LaBiAl₂O₆ (#121) by WC (remark: doubtful: it includes the strain energy of another functional's geometry) -> formation energy -2.76 eV atom⁻¹
CrMn₅GaGe (#38), applied [001]–[010] shear of +1.8% by PBE (remark: doubtful) -> calculated electronic band gap 0.00 eV
Hf₅CuSn₃ (#193), under an applied pressure of 8 GPa by vdW-DF-cx -> density of states N(E) averaged over approximately EF ± 0.4 eV 0.664 states/eV per atom
TeO₃ (#167) by HSE06@PBE -> calculated electronic band gap 2.66 eV [measured: band gap 3.25 eV (VF3-type rhombohedral (phase I, beta-TeO3), powder)]